Benchmark for La4Au2O9 (Pbcn)

### Volume
| source | value | notes |
|---|---|---|
| r2SCAN | 15.53 Å³/atom | calculated |
| lab | 15.46 Å³/atom | diffraction |